1. Co1 Ga2 Ir1 (P4/mmm, No. 123), Al at the Co position, 1 in 8: DFT (PBEsol) (remark: doubtful) total spin magnetic moment of the cell 2.324 μB
2. beta-CuCNS (P63mc, No. 186), Rh at the Cu position, 1 in 8: optB88-vdW calculated width of the largest electronic gap close to EF 1.472 eV, calculated E_gap (HOMO-LUMO) 0.000 eV; vs measured: undoped CuCNS (P63mc): band gap 3.6 eV
3. Mo3 Ta1 Ti2 (11-20) (P3m1, No. 156), 6.8 Å film: HSEsol calculated band gap Eg 0.00 eV
4. VMoN (P4/nmm), (100) surface, 5.8 Å film: r2SCAN meta-GGA average nearest-neighbour interatomic distance 1.956 Å, height difference between the highest and lowest nuclei in the film 4.243 Å, minimum nearest-neighbour distance 1.846 Å
5. elemental tantalum (001) (Im-3m, No. 229), 14.8 Å film: DFT (PBEsol) D(E) averaged from about 0.2 eV below to about 0.2 eV above EF 0.977 states/eV per atom
6. Sn4GeSSe9 (Cm), sheet, 2 layers: optB88-vdW calculated band gap Eg 0.48 eV
7. Ag2 Ba1 F8 Zn1 (P-1, No. 2): optPBE-vdW D(E) averaged from about 0.4 eV below to about 0.4 eV above EF 0.403 states/eV per atom
8. mercury chromite (I41/amd, No. 141), neutral Hg-site vacancy, 28-atom cell: PBE0 (remark: doubtful) calculated width of the largest electronic gap close to EF 1.891 eV
9. Mn1 Sn2 Te4 (100) (C2/m, No. 12), 13.5 Å film: HSEsol WF 4.80 eV
10. post-perovskite magnesium metagermanate, vanadium at the Ge position, 1 in 6: r2SCAN meta-GGA total spin magnetic moment of the cell 1 μB, maximum site-projected spin moment 0.859 μB
11. In2Al3P3As2 (Cm), (010) surface, 6.1 Å film: SOGGA conduction band minimum below the vacuum level 4.87 eV
12. As1 Ga1 In5 P5 (Cm, No. 8), Te at the P position (site 5 of 5), 1 in 15: HSE06 hybrid DFT calculated width of the largest electronic gap close to EF 1.065 eV, calculated E_gap (HOMO-LUMO) 0.000 eV
13. Ba2 Mg1 Sr8 (110) (C2/m, No. 12), 12.1 Å film: r2SCAN meta-GGA WF 2.42 eV
14. Mn1 Rh3 Sc2 (11-20) (P-3m1, No. 164), 8.8 Å film: AM05 D(E) averaged from about 0.2 eV below to about 0.2 eV above EF 0.614 states/eV per atom, spin polarisation near the Fermi level -10.46 %, maximum site-projected spin moment 4.050 μB
15. L12 Pt3Ag (Pm-3m), Mo substituting for Pt, 1 in 24: rev-vdW-DF2 (remark: doubtful: it includes the strain energy of another functional's geometry) substitutional energy -0.33 eV
16. Ca1 Pt2 Y1 (Fm-3m, No. 225): DFT (PBEsol) calculated band gap Eg 0.00 eV